First-principles data

Au2Ta (space group P6/mmm) by DFT (PBEsol) -> density 18.72 g cm⁻³, mean nearest-neighbour distance 2.698 Å, length of lattice vector a 4.628 Å, c-axis length 2.750 Å, mean bond length between the Ta site and its 14 nearest neighbours 2.968 Å
NbS4Ta (space group Pc) by rev-vdW-DF2 -> atomic volume 19.2 A^3/atom
CdPb3Se4 (space group R-3m) by DFT (PBEsol) -> E_f -0.52 eV atom⁻¹
AlIn4Mg2Sn4Zn (space group I222), (010) in-plane biaxial strain of -0.5% by DFT (r2SCAN) -> atomic volume 24.6 A^3/atom
YIn4 (space group P21/m) by hybrid DFT (HSE06) (remark: doubtful: it includes the strain energy of another functional's geometry) -> E_f -0.35 eV atom⁻¹
AlGaIr4Ni2 (space group P4/mmm) by MACE-MPA-0 (machine-learned potential) -> E_f -0.26 eV atom⁻¹
WC-type TeZr, uniaxial strain ∥ [11-20]: +2.4% by r2SCAN-L -> atomic volume 24.6 A^3/atom; vs expt.: unstrained TeZr (P-6m2): volume 23.63 Å³/atom (diffraction)
C20H14N2 (space group P-1), under an applied pressure of 1 GPa by DD-RSH-CAM -> calculated band gap Eg 3.73 eV
GaMg4PbPt2 (space group P-6m2) by MACE-MPA-0 (machine-learned potential) -> C44 30.80 GPa, Poisson's ratio (Voigt–Reuss–Hill average) 0.348, longitudinal wave velocity of the polycrystalline aggregate 3.787 km s⁻¹, polycrystalline transverse sound velocity 1.827 km s⁻¹, θD from elastic constants 226.7 K
C4OSn5 (space group Immm) by DFT (r2SCAN) -> atomic volume 13.9 A^3/atom
Br3Cs2I3Mo (space group P-3m1), (0001) in-plane biaxial strain of -1% by DFT (r2SCAN) -> total magnetic moment per atom 0.22 μ_B/atom
Nb2Ti2BiSb (space group I4mm), on the lattice of Zr2Ti2BiSb by DFT (r2SCAN) -> average DOS within approximately ±0.2 eV of the Fermi level 0.820 states/eV per atom, C11 80.78 GPa, C12 33.81 GPa, C13 144.0 GPa, C33 18.28 GPa, C44 -20.54 GPa